DFT results

Q: What does HSE06 give for triclinic Sr2La8Si5CO26 in P1, No. 1?
A: The computed minimum vertical gap between the valence and conduction bands is 6.50 eV and the computed band gap with SOC is 6.50 eV.

Task: estimate the HSE06 result for Tl2HfTe3 in P21/m.
Answer: computed minimum vertical gap between the valence and conduction bands 0.47 eV and computed band gap with SOC 0.26 eV

Q: What does HSE06 give for BaCaGe in Pnma?
A: The computed minimum vertical gap between the valence and conduction bands is 0.67 eV and the computed band gap with SOC is 0.66 eV.

Q: What does HSE06 give for trigonal SrMg5P4 in P-3m1, No. 164?
A: The computed minimum vertical gap between the valence and conduction bands is 2.64 eV and the computed band gap with SOC is 1.90 eV.

Task: estimate the HSE06 result for half-Heusler ScPtSb in F-43m, No. 216.
Answer: computed minimum vertical gap between the valence and conduction bands 1.40 eV and computed band gap with SOC 0.79 eV

Q: What does HSE06 give for monoclinic In7GaO12 in C2/c, No. 15?
A: The computed minimum vertical gap between the valence and conduction bands is 2.72 eV, the calculated density is 7.01 g cm⁻³ and the energy above the lowest-energy combination of other phases is 22 meV atom⁻¹.

Task: estimate the HSE06 result for tetragonal Ru2Ge3 in P-4c2, No. 116.
Answer: computed minimum vertical gap between the valence and conduction bands 0.78 eV and computed band gap with SOC 0.78 eV
Measurements on it find a band gap of 0.34 eV (tetragonal high-temperature phase, high-temperature phase, gap derived from resistivity, resistivity vs temperature) and a band gap of 0.34 eV (tetragonal (high-temperature), high-temperature phase, from resistivity, resistivity vs temperature).

Task: estimate the r2SCAN+U result for spinel ZnGa2O4 in Fd-3m.
Answer: computed minimum vertical gap between the valence and conduction bands 3.41 eV

Q: What does HSE06 give for cubic Ba3SrO4 in Pm-3m, No. 221?
A: The computed minimum vertical gap between the valence and conduction bands is 3.47 eV and the computed band gap with SOC is 3.36 eV.

Task: estimate the HSE06 result for orthorhombic Mg2HgS3 in Fdd2, No. 43.
Answer: computed minimum vertical gap between the valence and conduction bands 2.78 eV

Task: estimate the HSE06 result for monoclinic CuCrP2Se6 in C2, No. 5.
Answer: computed minimum vertical gap between the valence and conduction bands 1.57 eV

Task: estimate the HSE06 result for tetragonal KLiO in I4/mmm, No. 139.
Answer: computed minimum vertical gap between the valence and conduction bands 2.86 eV

Q: What does r2SCAN give for chalcopyrite MgSiP2 in I-42d, No. 122?
A: The computed minimum vertical gap between the valence and conduction bands is 1.62 eV.
Experimentally, it has a band gap of 2.03 eV (chalcopyrite).

Task: estimate the HSE06 result for orthorhombic Sr3SnO4 in Pmn21, No. 31.
Answer: computed minimum vertical gap between the valence and conduction bands 3.35 eV

Q: What does HSE06 give for monoclinic PrPO4 (remark: 4f levels left out)?
A: The computed minimum vertical gap between the valence and conduction bands is 7.56 eV.

Q: What does r2SCAN0 give for rocksalt BaO?
A: The computed minimum vertical gap between the valence and conduction bands is 4.23 eV, the calculated density is 6.06 g cm⁻³ and the energy above the lowest-energy combination of other phases is -532 meV atom⁻¹.
In experiments on it, the smallest direct gap is 3.98 eV (NaCl type, single crystal, 2 K, direct gap at X point) and the density is 5.992 g/cm³.

Q: What does HSE06 give for monoclinic LiYSiO4 in P21/c, No. 14?
A: The computed minimum vertical gap between the valence and conduction bands is 6.97 eV and the computed band gap with SOC is 6.97 eV.

Q: What does HSE06 give for orthorhombic RbCu2TaTe4 in Ama2, No. 40?
A: The computed minimum vertical gap between the valence and conduction bands is 1.79 eV and the computed band gap with SOC is 1.71 eV.

Q: What does HSE06 give for ZnGa2GeAs4 in I-42m?
A: The computed minimum vertical gap between the valence and conduction bands is 1.27 eV and the computed band gap with SOC is 1.16 eV.

Task: estimate the HSE06 result for monoclinic In2Ti2O7 in C2/m, No. 12.
Answer: computed minimum vertical gap between the valence and conduction bands 4.88 eV, computed band gap with SOC 4.88 eV, calculated density 4.84 g cm⁻³ and energy above the lowest-energy combination of other phases 16 meV atom⁻¹

Q: What does r2SCAN+U give for triclinic Ca2MnNbO6 in P-1, No. 2?
A: The computed minimum vertical gap between the valence and conduction bands is 1.18 eV.

Task: estimate the HSE06 result for orthorhombic BiInSe in Pnma, No. 62.
Answer: computed minimum vertical gap between the valence and conduction bands 1.14 eV

Q: What does HSE06 give for HgNO2 in P21/c?
A: The computed minimum vertical gap between the valence and conduction bands is 3.31 eV and the computed band gap with SOC is 3.21 eV.

Q: What does HSE06 give for hexagonal BiAuO2 in P63/mmc, No. 194?
A: The computed minimum vertical gap between the valence and conduction bands is 2.17 eV and the computed band gap with SOC is 1.29 eV.

Task: estimate the HSE06 result for orthorhombic Rb2VO3 in Cmce, No. 64.
Answer: computed minimum vertical gap between the valence and conduction bands 2.76 eV and computed band gap with SOC 2.75 eV

Task: estimate the HSE06 result for monoclinic AgMnBr4 in P21/c, No. 14.
Answer: computed minimum vertical gap between the valence and conduction bands 0.30 eV

Q: What does HSE06 give for tetragonal NaNbO3 in P4/mbm?
A: The computed minimum vertical gap between the valence and conduction bands is 3.34 eV.
As measured, NaNbO3 (Pbcm) has a smallest direct gap of 4.45 eV (295 K, spectroscopic ellipsometry).

Q: What does HSE06 give for monoclinic SrEr2Se4 in P2/m, No. 10 (remark: 4f levels left out)?
A: The computed minimum vertical gap between the valence and conduction bands is 1.99 eV and the computed band gap with SOC is 1.87 eV.

Task: estimate the HSE06 result for orthorhombic Al2SiO5 in Cmcm, No. 63.
Answer: computed minimum vertical gap between the valence and conduction bands 7.66 eV
Measurements on Al2SiO5 (Pnma) find a band gap of 9.1 eV (single crystal, XPS valence edge plus core-level electron energy loss onset).

Task: estimate the HSE06 result for tetragonal MgHgSe2 in I-42d, No. 122.
Answer: computed minimum vertical gap between the valence and conduction bands 1.64 eV, computed band gap with SOC 1.53 eV, calculated density 5.71 g cm⁻³ and energy above the lowest-energy combination of other phases 11 meV atom⁻¹

Q: What does HSE06 give for orthorhombic SnGeO4 in Cmmm, No. 65?
A: The computed minimum vertical gap between the valence and conduction bands is 3.06 eV, the computed band gap with SOC is 3.06 eV, the calculated density is 6.66 g cm⁻³ and the energy above the lowest-energy combination of other phases is 51 meV atom⁻¹.

Task: estimate the HSE06 result for tetragonal DyAgTe2 in P-421m, No. 113 (remark: 4f levels left out).
Answer: computed minimum vertical gap between the valence and conduction bands 1.49 eV